Calculated properties

When ZnCoRe2 (space group P4mm) is calculated with PBEsol, the volume is 13 A^3/atom.

When Al2AgAu2La (space group P-3m1) is calculated with SevenNet-l3i5 (machine-learned potential), the volume is 21 A^3/atom.

When AlGa3N4 (space group Amm2) (+1.5% strain applied along the [001] axis) is calculated with r2SCAN, the volume is 11 A^3/atom.

We ran EAM (force field) on MoTa (space group Cmmm) and found that its volume is 17 A^3/atom.

When Hg7MgSSe7 (space group P3m1) is calculated with r2SCAN+SOC, the volume is 28 A^3/atom.

We ran LDA on Ba3SSe2 (space group Immm) and found that its volume is 33 A^3/atom.

We ran r2SCAN+D3(BJ)-ATM on Zn2TiSi (space group P4/mmm) and found that its volume is 14 A^3/atom.

When Zn2PN3 (space group Cmc21) (-2% strain applied along the [100] axis) is calculated with LDA, the volume is 10 A^3/atom.

When Ca4SSe2Te (space group P-4m2) is calculated with PET-OMAD-S (machine-learned potential), the volume is 32 A^3/atom.

We ran PET-OMat-S (machine-learned potential) on B2NP (space group P-4m2) ((110) in-plane biaxial strain of +3%) and found that its volume is 9 A^3/atom.

When Sr2SnPbSi (space group Pm) (-2.4% biaxial strain in the (010) plane) is calculated with optB88-vdW, the volume is 31 A^3/atom.

When Zn3RhGa2 (space group Immm) is calculated with MACE-MPA-0 (machine-learned potential), the volume is 16 A^3/atom.

When Lu2BiSbO6 (space group R3) (+0.5% biaxial strain in the (0001) plane) is calculated with PBEsol, the volume is 15 A^3/atom.

We ran SG4 on InPdMg5 (space group P4/mmm) and found that its volume is 21 A^3/atom.

When AlInAu2S2Se2 (space group C2) is calculated with r2SCANh, the volume is 25 A^3/atom.

When SnCo (space group Cmcm) is calculated with HSE06, the volume is 16 A^3/atom.

When rock salt barium selenide (space group Fm-3m) is calculated with PBEsol, the volume is 35 A^3/atom. When it is measured, the volume is 35.94 Å³/atom (diffraction).

When Au2HfMg (space group Fm-3m) is calculated with SOGGA, the volume is 18 A^3/atom.

When ZrLi2Rb2Te4 (space group C222) is calculated with r2SCAN, the volume is 36 A^3/atom.

We ran vdW-DF-C09 on Cd5Au (space group P-62m) and found that its volume is 19 A^3/atom.

When B1 calcium telluride is calculated with PBEsol, the volume is 31 A^3/atom. As measured, it has a volume of 31.93 Å³/atom (diffraction).

We ran LDA on SrCoIn2 (space group Cmcm) and found that its volume is 21 A^3/atom.

We ran LDA on Sn2ZrSe6 (space group R-3) and found that its volume is 25 A^3/atom.

We ran SOGGA on NiPd4 (space group C2/m) and found that its volume is 14 A^3/atom.

We ran PET-MAD-S 1.6 (machine-learned potential) on NbZrGe2Sb2 (space group P4mm) and found that its volume is 20 A^3/atom.

We ran WC on MgLaAgIn (space group F-43m) and found that its volume is 24 A^3/atom.

We ran PET-MAD-S 1.6 (machine-learned potential) on MgRhAl (space group P-62m) and found that its volume is 16 A^3/atom.

We ran PBEsol on CaSrBaSeO6 (space group F-43m) and found that its volume is 13 A^3/atom.

We ran Stillinger-Weber (force field) on coloradoite (mercuric telluride) (at 1 GPa) and found that its volume is 33 A^3/atom. Experiment gives HgTe (F-43m) at ambient pressure a volume of 33.85 Å³/atom (diffraction).

We ran LDA on MgSr2BaO (space group P4/mmm) and found that its volume is 29 A^3/atom.

When PtF3 (platinum trifluoride) (space group R-3c) is calculated with optPBE-vdW, the volume is 14 A^3/atom.

We ran r2SCAN on Hf2ZnN (space group R-3m) (-1.2% biaxial strain in the (0001) plane) and found that its volume is 15 A^3/atom.